At the HSE06 level, a (100) film of MgLaIrGe2 (about 12 Å thick, with Sc for the outermost La) shows a calculated E<sub>gap</sub> of 0.00 eV.
At the MACE-MPA-0 (machine-learned potential) level, a (1 0 1)-oriented Hf<sub>5</sub>CuZn<sub>4</sub> surface (No. 123) (9.5 Å thin film) shows a surface formation energy of 1.77 J m⁻².
According to mBEEF, HoTiGe (No. 129) has a magnetic moment per atom of 1.59 μ_B/atom.
According to SCAN+rVV10, CsCdTlCl<sub>6</sub> (No. 149) has an electron effective mass of 1.12 m_e.
At the SevenNet-0 (machine-learned potential) level, a (1 0 0)-oriented Bi<sub>3</sub>Sb<sub>2</sub>Te<sub>2</sub> surface (No. 12) (14.4 Å thin film) shows a surface formation energy of 0.09 J m⁻².
At the r²SCAN level, HfTa<sub>2</sub>C<sub>2</sub> (No. 71) shows an electronic DOS in a window of about ±0.2 eV centered on the Fermi energy of 0.289 states/eV per atom.
At the MACE-MPA-0 (machine-learned potential) level, Ta2V2Cr7WMo4 (I-42m) shows an isotropic shear modulus μ (Hill approximation) of 92.79 GPa, a VRH Young's modulus of 250.1 GPa, a highest Γ-point phonon frequency of the simulation cell of 298.1 cm^-1, a ΔH<sub>mix</sub> relative to TaVW<sub>4</sub>Mo<sub>2</sub> (P-4m2) and TaVCr<sub>4</sub>Mo<sub>2</sub> (P-4m2) of 12.58 meV/atom, a ν<sub>VRH</sub> of 0.348 and a speed of sound (longitudinal, polycrystalline) of 6.238 km/s.
At the BEEF-vdW level, a (0 1 0)-oriented Ta<sub>2</sub>Ni<sub>2</sub>GeSi surface (No. 26) (14.1 Å thin film) (remark: doubtful: it includes the strain energy of another functional's geometry) shows a surface formation energy of 2.35 J m⁻².
As measured, undoped CuInS2 (chalcopyrite, I-42d) has a band gap of 1.5 eV. At the HSE06 level, Ag<sub>Cu</sub> in CuAu-ordered CuInS<sub>2</sub> (No. 115) (doped with 25% silver) shows a calculated maximum gap around the Fermi energy of 1.167 eV and a calculated ε(lowest unoccupied) − ε(highest occupied) of 1.167 eV.
At the r2SCAN+D4+SOC level, Ba<sub>2</sub>HgSbBi (No. 36) (remark: doubtful: it includes the strain energy of another functional's geometry) shows an E<sub>f</sub> of -0.97 eV/atom.
According to PBEsol, Sc substituting for Zr (next to 6 S) in Hf3Zr2S6Se4 (P3m1) (1 in 6) (remark: doubtful) has a calculated maximum gap around the Fermi energy of 0.322 eV.
According to r2SCAN+SOC, V<sub>Ru</sub><sup>×</sup> (next to 6 Al and 2 Ga) in Ru<sub>3</sub>GaAl<sub>2</sub> (No. 65) (24-atom host supercell, chemical potentials taken from the elemental phases) has an energy of formation of 1.50 eV.
At the PBEsol level, a neutral Ba vacancy (site 1 of 2) in NaBa3Ta2O9 (P-3m1) (30-atom cell) (remark: doubtful: a reported test of magnetic order or of stability may not show what is said of it) shows an electronic DOS in a window of about ±0.4 eV centered on the Fermi energy of 0.596 states/eV per atom.
At the r²SCAN level, Zn<sub>3</sub>WN<sub>4</sub> (No. 121) shows a unit cell dimension a of 4.615 Å and a c of 9.114 Å.
At the HISS level, the (110) surface of Ba3MgAg2 (P4/mmm) (5.7 Å film) shows a WF of 2.23 eV.
At the r2SCAN+D3(BJ) level, VTeSe4 (C2/m) (remark: doubtful: it includes the strain energy of another functional's geometry) shows an E<sub>f</sub> of -0.39 eV/atom.
At the PET-OMat-S (machine-learned potential) level, Pb<sub>In</sub> (11-fold site) in Sc<sub>3</sub>Ni<sub>2</sub>In<sub>4</sub> (No. 174) (1/12 substitution) shows a substitutional energy of 0.44 eV.
According to rev-vdW-DF2, Rb<sub>Sr</sub> in rocksalt SrO (1/16 substitution) has a net spin magnetization integrated over the cell of 0.998 μB and a maximum atom-resolved spin moment of 0.119 μB.
At the r²SCAN level, Ca<sub>2</sub>AgGaSe<sub>4</sub> (No. 121) shows an average volume per atom of 30.0 Å^3/atom.
At the vdW-DF3-opt2 level, a (11-20)-oriented AlB<sub>2</sub> surface (No. 191) (6.0 Å thin film) shows a surface formation energy of 2.32 J m⁻².
At the r2SCAN+SOC level, Pt<sub>Al</sub><sup>×</sup> in ScPt<sub>6</sub>Al (No. 123) (32-site supercell) shows an electronic DOS in a window of about ±0.4 eV centered on the Fermi energy of 0.699 states/eV per atom.
According to r2SCAN+rVV10, a (0 0 1)-oriented TaCo<sub>2</sub>B<sub>4</sub> surface (No. 71) (6.2 Å thin film) has an electronic DOS in a window of about ±0.2 eV centered on the Fermi energy of 0.642 states/eV per atom.
At the r²SCAN level, Pt<sub>Ag</sub> in AuAgIn<sub>4</sub> (No. 123) (1/4 substitution) shows a unit cell dimension a of 4.638 Å, a c of 6.564 Å, an average of the 8 shortest interatomic distances from the doping site of 2.781 Å and a relative change in mean atomic volume of -1.375 %.
When undoped La2MnNiO6 (P21/c) is measured, the band gap is 1.4 eV. According to HSE06, a neutral O interstitial in La2MnNiO6 (P21/c) (40-atom cell) has a calculated maximum gap around the Fermi energy of 2.706 eV, a calculated ε(lowest unoccupied) − ε(highest occupied) of 2.706 eV, a net spin magnetization integrated over the cell of 20 μB and a maximum atom-resolved spin moment of 2.812 μB.
According to PBEsol, a (010) film of SrAg2In5 (about 12 Å thick (on the ordered crystal's own axes), with Tl for the outermost In) has a WF of 3.82 eV.
According to PBEsol, a (11-20)-oriented MgBe<sub>2</sub>Zn<sub>2</sub>S<sub>5</sub> surface (No. 160) (7.3 Å thin film) has an ionization potential of 6.21 eV.
According to r²SCAN, Y<sub>Hf</sub> in Hf<sub>4</sub>CuSi (No. 124) (1/16 substitution) has an electronic DOS in a window of about ±0.4 eV centered on the Fermi energy of 0.889 states/eV per atom.
At the r²SCAN level, Hf<sub>Ti</sub> in Zr<sub>3</sub>Ti<sub>3</sub>GeSi<sub>2</sub> (No. 157) (1/9 substitution) shows an electronic DOS in a window of about ±0.4 eV centered on the Fermi energy of 0.670 states/eV per atom.
According to LAK, S<sub>N</sub> in alpha-Li<sub>3</sub>N (1/8 substitution) (remark: doubtful: it includes the strain energy of another functional's geometry) has a substitutional energy of -0.91 eV.
At the HSE06 level, the (001) surface of Ta2WMn (Pmma) (8.8 Å film) shows an electronic DOS in a window of about ±0.2 eV centered on the Fermi energy of 0.522 states/eV per atom.
According to HSE06, V<sub>Ga</sub><sup>×</sup> (14-fold site) in ScCoGa<sub>3</sub> (No. 221) (30-site supercell) has an electronic DOS in a window of about ±0.4 eV centered on the Fermi energy of 0.339 states/eV per atom.
At the PBEsol level, BaSr<sub>3</sub>Sb<sub>4</sub>H<sub>4</sub> (No. 1) shows a mean nearest-neighbour (NN) distance of strontium for a coordination number of 2 of 2.957 Å.